DFT results

DFT-PBEsol run on Ga3As2P (space group I-4m2) finished: calculated largest energy gap near the Fermi level = 0.870 eV, calculated gap between the highest occupied and lowest unoccupied levels = 0.870 eV
rVV10 run on orthorhombic GeS (space group Pnma), sheet, 3 layers finished: E_vac − E_VBM = 5.1 eV; vs experiment: GeS (orthorhombic layered, Pnma): ionisation energy 5.74 eV (XPS)
PBE+D3(BJ) run on In3GaSe2S2 (space group P3m1), Cl_Se (next to 3 Ga), 12.5% Cl doping, -3% biaxial strain in the (0001) plane finished: lattice parameter a = 3.770 Å, cell parameter along the c axis = 16.59 Å, mean distance between the dopant and its 3 nearest neighbours = 2.589 Å, volumetric strain based on volume per atom = 0.324 %
PBE+D3(BJ) run on ZrTiTe4 (space group P2/m), 2D form, 3 ML finished: mean nearest-neighbour distance = 2.792 Å, z_max − z_min of the atomic positions = 16.63 Å, average interlayer spacing = 6.488 Å
DFT-PBE run on GeSi2N4 (space group I-42d), In_Si, dopant: In, 12.5% finished: net spin magnetization integrated over the cell = 0.999 μB, maximum site-projected spin moment = 0.126 μB
HSEsol run on InAlAs2 (space group P3m1) finished: calculated min. direct gap = 1.261 eV
DFT (LDA) run on CuSbPCl (space group P3m1), 2D form, 2 ML finished: cleavage energy = 0.5 J/m^2
HSE06+D3(BJ) run on chalcopyrite MgSiAs2, neutral Si_i, supercell size: 32 atoms finished: calculated largest energy gap near the Fermi level = 1.372 eV, calculated gap between the highest occupied and lowest unoccupied levels = 1.372 eV; vs experiment: undoped MgSiAs2 (I-42d): band gap 1.83 eV
DFT (LDA) run on ScGaZnO4 (space group R3m), (11-20) facet, 4.9 Å thick finished: electron affinity = 3.4 eV
DFT-PBEsol run on Mg5Pb (space group P-62m), (10-10) surface, 14.5 Å film (remark: doubtful) finished: DOS within ~0.2 eV of E_F = 0.510 states/eV per atom
DFT (LDA) run on In2PAs (space group P3m1), (11-20) facet, 6.3 Å thick finished: electron affinity = 4.5 eV
DFT-r2SCAN run on Ge4Bi3SbTe10 (space group Pm) (remark: doubtful: the gap is so narrow that the bands may be inverted) finished: average electron effective mass = 0.08 m_0
DFT-PBEsol run on Ta2NbC3 (space group C2/m), B_C (site 2 of 2), substitution level 1/15 finished: lattice parameter a = 5.448 Å, lattice parameter b = 9.448 Å, cell parameter along the c axis = 3.146 Å, mean distance between the dopant and its 6 nearest neighbours = 2.245 Å, volumetric strain based on volume per atom = 0.538 %
r²SCAN+D3(BJ) run on SiH (space group P-3m1), sheet, 4 layers finished: z_max − z_min of the atomic positions = 18.65 Å, average interlayer spacing = 4.983 Å
DFT-PBEsol run on KMgAs (space group P6_3mc), (11-20) facet, 6.7 Å thick finished: E_vac − E_VBM = 3.8 eV
DFT-PBE run on MgZnO2 (space group R3m) finished: average volume per atom = 12 A^3/atom
DFT-r2SCAN run on BeZn3S4 (space group R3m), neutral v_Zn (site 2 of 3), supercell size: 32 atoms finished: calculated largest energy gap near the Fermi level = 3.196 eV, calculated gap between the highest occupied and lowest unoccupied levels = 0.000 eV
PBE+D3(BJ) run on Nb3MoS8 (space group Cm), 2D form, layer number N = 1 finished: WF = 6.0 eV
DFT-PBEsol run on NaLaO2 (space group R-3m), Zn_Na, substitution level 1/7 finished: maximum site-projected spin moment = 0.230 μB
DFT-PBEsol run on CrGe2SeS2 (space group Immm) finished: average volume per atom = 19 A^3/atom
PET-OMat-S (machine-learned potential) run on SrAg2AlSb (space group I4mm) finished: softest optical mode frequency at q = 0 (negative if unstable) = 58.04 1/cm
PBE+D3(BJ) run on Bi2Te2S (space group R-3m), 2D form, 3 ML finished: average electron effective mass = 0.08 m_0
LAK run on Ir2ZnB2 (space group I4/mmm), (101) facet, 8.6 Å thick (remark: doubtful: it includes the strain energy of another functional's geometry) finished: surface energy γ = 1.9 J/m^2
DFT (LDA) run on gamma-InSe (space group R3m), sheet, 1 layer finished: electron affinity = 4.5 eV; vs experiment: InSe (layered, R3m): electron affinity 4.45 eV (few layers)